DFT-r2SCAN run on CdGe6Te7 in R3 finished: total magnetic moment per atom = 0.00 μ_B/atom
DFT-HSE06 run on HgZnSi2P4 in I-4 finished: formation enthalpy = -0.26 eV/atom
DD-r2SCANH with spin-orbit coupling run on ordered W₀.₅Mo₀.₅S₂ in No. 187 finished: calculated bandgap energy = 1.35 eV [experiment: W0.5Mo0.5S2 (alloy, P63/mmc): band gap = 1.4 eV (photoluminescence at ambient conditions)]
DFT-r2SCAN run on Li₆Hf₂Zr₅TiNi₈In₆Pb₂ in No. 8, temperature: 300 finished: r2SCAN BTE lattice thermal conductivity along c at 300 K = 3.59 W m-1 K-1
r2SCAN with the gap of HSE06, with independent particles run on LiBaGaP2 in I-4m2 finished: 248 nm k value of the film = 2.22, film refractive index at 248 nm = 2.68
DFT-r2SCAN run on Gd₄Sc₄W₃MoO₂₄ in No. 1 finished: calculated density = 6.88 g/cm^3, signed distance to the hull of all other phases (positive above) = 0 meV per atom, cohesive energy = 6.83 eV/atom
r2SCAN+U run on TlFeOF₂ in No. 123 finished: calculated minimum vertical gap between the valence and conduction bands = 1.96 eV, calculated band gap with SOC = 1.91 eV
r2SCAN, Reuss's bound at 300 K run on PaNiC₂ in No. 129 finished: bulk modulus in the Reuss approximation at T = 300 K from the r2SCAN meta-GGA = 230.1 GPa
r2SCAN+rVV10 run on BPH₄ in No. 19 finished: total magnetic moment per atom = 0.00 μ_B/atom
phonons alone in r2SCAN, at 300 K run on LiNbGa₂ in No. 123 finished: electron MFP at 300 K from r²SCAN = 18.6 nm
DFT-r2SCAN run on γ-BiBO finished: calculated bandgap energy = 3.91 eV [experiment: BiB3O6 (C2): band gap = 4.55 eV (single crystal)]
Boltzmann equation in r2SCAN+U run on Mg2CrTa2O8 in P-1 (remark: without scattering by spins) finished: ratio of maximum to minimum directional lattice thermal conductivity at 300 K from the Boltzmann transport equation with r2SCAN+U = 1.90, κ_lat along the lowest-conductivity axis (T = 300 K, BTE, r²SCAN+U) = 3.02 W m-1 K-1, orientation-averaged phonon thermal conductivity at T = 300 K from r²SCAN+U Boltzmann transport calculations = 4.44 W m-1 K-1, orientationally averaged lattice contribution to the thermal conductivity for a crystallite size of 20 nm at 300 K (DFT+U, r2SCAN functional) = 2.2 W m-1 K-1
DFT-r2SCAN run on Mg₃BeS₄ in No. 31 finished: total magnetic moment per atom = 0.00 μ_B/atom
DFT-r2SCAN run on Ba2C6F3 in P-3m1 finished: total magnetic moment per atom = 0.00 μ_B/atom
DFT-HSE06 run on KLiLu₂O₄ in No. 164 finished: total magnetic moment per atom = 0.00 μ_B/atom
DFT-HSE06 run on CaV2W4S12 in P-31m finished: calculated bandgap energy = 1.26 eV
DFT-r2SCAN run on calcium metaborate in No. 173 finished: volume per atom = 8.9 Å³ per atom [experiment: CaB2O4 (Pccn): volume = 10.35 Å³/atom (diffraction)]
DFT-HSE06 run on MgAl₂Ti₃O₁₀ in No. 38 finished: calculated minimum vertical gap between the valence and conduction bands = 4.52 eV
r2SCAN+rVV10 run on Sn₄P₃H in No. 166 finished: total magnetic moment per atom = 0.00 μ_B/atom
DFT-r2SCAN run on ScZrRu₂ in No. 225, spin-orbit: if heavy finished: phonon-limited resistivity at 300 K along the most conductive direction (r2SCAN, with any spin-orbit correction) = 4.33 μΩ cm, ρ_max/ρ_min over directions (r2SCAN, SOC-corrected where applicable) = 1.00, phonon contribution to the resistivity at 77 K from Ziman's formula with the r2SCAN functional and any spin-orbit coupling (SOC) correction = 0.60 μΩ cm, phonon-limited TCR at 300 K (r2SCAN, including any SOC correction) = 0.370 % per K, Drude relaxation time at 300 K = 32.3 fs, ħω_p (r²SCAN) = 5.92 eV
DFT-HSE06 run on Li₂Ga₃N₃H₂ in No. 160 finished: calculated minimum vertical gap between the valence and conduction bands = 3.48 eV, calculated density = 4.17 g/cm^3, signed distance to the hull of all other phases (positive above) = 51 meV per atom
r2SCAN+rVV10 run on TlCuHfTe₃ in No. 62 finished: total magnetic moment per atom = 0.00 μ_B/atom
r2SCAN+rVV10 run on NaCl-type tin arsenide finished: formation enthalpy = -0.09 eV/atom
DFT-r2SCAN run on TaNb₆Al(110) surface in No. 25 finished: specific surface energy = 2.51 J/m2
DFT-r2SCAN run on Ti₆C₅ in No. 12 finished: volume per atom = 11.1 Å³ per atom
r2SCAN+rVV10 run on RuAsSe(100) surface in No. 2 finished: ionisation energy = 5.29 eV
DFT-r2SCAN run on LaRuRh₂Si₂ in No. 74, spin-orbit: if heavy finished: α²F-weighted log-average phonon energy from r2SCAN, including any correction for SOC = 14.1 meV, clean-limit λL (r2SCAN, SOC-corrected where applicable) = 74 nm, coherence length ξ of the defect-free superconductor from r2SCAN, with any correction for spin-orbit interaction = 1056 nm, product λ⟨ω²⟩ of EPC constant and mean square phonon frequency in r2SCAN, with any SOC correction = 199 meV²
Boltzmann equation in r2SCAN+U, with V's mass set to 184 run on Ca₄VO₅ in No. 87, temperature: 300, mass of: V, mass: 184.0 (remark: without scattering by spins) finished: r2SCAN+U phonon thermal conductivity in the b direction at 300 K from the Boltzmann transport equation with one element's atomic mass changed = 10.04 W m-1 K-1, c-axis lattice thermal conductivity at 300 K from the Boltzmann transport equation in r2SCAN+U with the atomic mass of one element modified = 10.98 W m-1 K-1
DFT-HSE06 run on orthorhombic gadolinium aluminate finished: calculated minimum vertical gap between the valence and conduction bands = 6.83 eV, calculated band gap with SOC = 6.65 eV [experiment: optical gap = 7.08 eV (host exciton energy)]
Boltzmann equation in r2SCAN run on La₂CuThO₆ in No. 123, temperature: 300 (remark: without scattering by spins) finished: BTE-calculated mean phonon thermal conductivity κph at 300 K using the r²SCAN functional = 7.06 W m-1 K-1, r2SCAN phonon thermal conductivity κph in the direction of poorest heat conduction at 300 K = 4.35 W m-1 K-1, κph anisotropy (most conductive over least conductive direction) at T = 300 K in r2SCAN = 1.9
DFT-r2SCAN run on AlNbO₃(010) surface in No. 31 finished: specific surface energy = 1.46 J/m2
DFT-r2SCAN run on Na₂ZnSiSe₄ in No. 121 finished: total magnetic moment per atom = 0.00 μ_B/atom